Calculated properties

[GGA-PBEsol] ThNi2 (Fd-3m), on the lattice of ThIr2: bulk modulus B = 64 GPa
[GFN1-xTB (tight binding)] ordered MoS₁.₅Se₀.₅ (P3m1, No. 156), -0.5% [112̄0] uniaxial strain (remark: doubtful: it relaxed to a cell whose proportions differ from the given one's by over 8%): calculated energy band gap = 0.78 eV; vs experiment: MoS1.5Se0.5 (alloy, P63/mmc): optical gap 1.79 eV (1 layer, photoluminescence)
[r²SCAN] GaAl₆NAs₆ (Cm, No. 8): average N-site bond length (4 nearest neighbors) = 2.038 angstrom
[r²SCAN] NaLaHfZrO₆ (F4̄3m, No. 216), constrained to the NaLaHfTiO₆ lattice: mean nearest-neighbour distance = 2.146 angstrom, average Zr-site bond length (6 nearest neighbors) = 1.996 angstrom
[PET-MAD-S 1.6 (machine-learned potential)] GaAlSb2 (Cm), +2.4% biaxial strain in the (001) plane: ΔE vs. the undeformed cell = 9.480 meV/atom, mean in-plane stress σ∥ (positive = tensile) = 2.154 GPa
[GGA-PBE] ordered Hf₀.₂₅Zr₀.₂₅Ti₀.₅N (R3m, No. 160), ε_biax = +2% in the (0001) plane: unit cell dimension a = 3.190 angstrom, c-axis length = 30.08 angstrom, volumetric mass density = 7.917 g/cc, mean nearest-neighbour distance = 2.211 angstrom, min. Zr–1NN distance = 2.270 angstrom, longest Zr bond length in the first coordination shell = 2.308 angstrom
[GGA-PBEsol] ZrMoN₂ (P6̄m2, No. 187) (remark: without LO-TO splitting): ω_max(Γ) = 614 cm⁻¹
[GGA-PBEsol] In2GeS (R3m): electronic density of states near the Fermi level (within about 0.2 eV) = 0.206 states/eV per atom, mean Fermi speed = 3.947 10⁵ m/s
[PBE0] wurtzite Si₀.₅Ge₀.₅ (P6₃mc, No. 186): calculated energy band gap = 1.75 eV; vs experiment: Si0.5Ge0.5 (alloy, amorphous): optical gap 1.43 eV (film, hydrogenated a-Si,Ge:H, about 50 at.% Ge, magnetron sputtered, Tauc plot)
[PET-OMat-S (machine-learned potential)] YSc2N3 (C2/c): ΔHf = -1.86 eV per atom
[MACE-MPA-0 (machine-learned potential)] Cd₂InVO₆ (C2/m, No. 12), -2% [001] uniaxial strain: ΔE vs. the undeformed cell = 3.180 meV/atom, longitudinal stress in uniaxial tension (+) or compression (−) = -4.160 GPa
[PBEsol+U] TiVO₄ (Cmmm, No. 65), ε_biax = +1% in the (010) plane: maximum site-projected spin moment = 1.036 μ_B
[LAK] potassium triiodomercurate (Pm3̄m, No. 221): calculated energy band gap = 0.00 eV
[RPBE] Mg₃GaN (Pm3̄m, No. 221): bulk modulus B = 68 GPa
[PBE+D3(BJ)] ordered W₀.₇₅Mo₀.₂₅STe (P3m1, No. 156): mean atomic volume = 20.4 A^3/atom
[GGA-PBEsol] CsCl-type rubidium bromide, +1.5% [110] uniaxial strain: lowest zone-center optical phonon frequency (negative if imaginary) = 68.23 cm⁻¹
[HSE06@PBE] HfGeSi₂O₈ (I4̄m2, No. 119): calculated minimum vertical band gap = 2.898 eV
[rev-vdW-DF2] gallium nitride (P6₃/mmc, No. 194): C11 = 336.2 GPa, C12 = 215.1 GPa, C13 = 1.14 GPa, C33 = 18.82 GPa, C44 = -2.41 GPa
[GGA-PBEsol] Zr3Fe4Sb2 (P-62m): unit cell dimension a = 6.562 angstrom, c-axis length = 3.938 angstrom, volumetric mass density = 8.376 g/cc, mean nearest-neighbour distance = 2.482 angstrom, min. Zr–1NN distance = 2.444 angstrom, longest Zr bond length in the first coordination shell = 2.444 angstrom
[GGA-PBE] GaSbSe₂Te, 2D sheet, both in-plane lattice constants changed by +3%: mean nearest-neighbour distance = 2.791 angstrom, thickness t measured between outermost atomic centres = 6.587 angstrom, min. Sb–1NN distance = 2.814 angstrom, longest Sb bond length in the first coordination shell = 3.142 angstrom
[GGA-PBE] KScZr₂O₆ (P4/mmm, No. 123): ΔHf = -2.88 eV per atom
[DFT-LDA] In5P2Sb3 (R3m) (remark: doubtful: it includes the strain energy of another functional's geometry): ΔHf = -0.08 eV per atom
[PET-OMAD-S+D3(BJ) (machine-learned potential)] YSc₂AlN₄ (Cccm, No. 66): bulk modulus B = 207 GPa
[r²SCAN] 2H-copper indium oxide: C33 = 349.6 GPa, C44 = 18.79 GPa, ν_VRH = 0.371, vL (polycrystal) = 5.501 km/s, transverse acoustic velocity vT in polycrystalline form = 2.490 km/s, θD from elastic constants = 349.5 K
[GGA-PBE] GeSSe (P3m1, No. 156), +0.5% [11̄00] uniaxial strain: calculated energy band gap = 0.00 eV
[GGA-PBE] ordered Mg₀.₈Zn₀.₂O (I4/m, No. 87): electron band mass = 0.32 mₑ
[HSE] HgCd3S2Se2 (P3m1): calculated minimum vertical band gap = 1.234 eV
[PET-OMAD-S (machine-learned potential)] Ta₃W₂Cr₃N₄ (P4mm, No. 99), ε_biax = +1.2% in the (001) plane: mean atomic volume = 11.3 A^3/atom
[GGA-PBEsol] YCo₅ (P6/mmm, No. 191): electronic density of states near the Fermi level (within about 0.2 eV) = 1.504 states/eV per atom, DOS spin polarization near EF = -79.05 %, maximum site-projected spin moment = 1.569 μ_B; vs experiment: ordered moment 1.72 μB (for Co, polarized neutron diffraction)
[DFT-LDA] zinc-blende cupric oxide: C44 = 36.59 GPa
[r²SCAN] tungsten phosphide (P6₃/mmc, No. 194): mean atomic volume = 17.6 A^3/atom; vs experiment: WP (Pnma): volume 14.39 Å³/atom (diffraction)
[r²SCAN] gamma-dicalcium silicate (Pnma, No. 62), ε_biax = -4.5% in the (001) plane: mh* (harmonic average over directions) = 3.292 mₑ, ΔE vs. the undeformed cell = 32.19 meV/atom, mean in-plane stress σ∥ (positive = tensile) = -8.484 GPa